Simulation summary

At the DFT-PBE level, Ti2Sn (P6_3/mmc) (at 5 GPa) shows a V/N of 18 Å³ per atom. Experiment gives Ti2Sn (P63/mmc) at ambient pressure a volume of 17.81 Å³/atom (diffraction).
At the PET-MAD-S 1.6+D3(BJ) (machine-learned potential) level, BiSbSe2Te (R3m) shows an elastic stiffness constant C44 of 21.76 GPa and a Voigt-Reuss-Hill Poisson ratio ν_VRH of 0.262.
According to DFT-r2SCAN, ScNiAs (F-43m) has a frequency of the lowest Γ-point optical mode (negative values denote imaginary frequencies) of 208.4 cm-1.
At the rev-vdW-DF2 level, MgPbO2 (P4/nmm) shows a computed direct gap Eg,dir of 1.797 eV.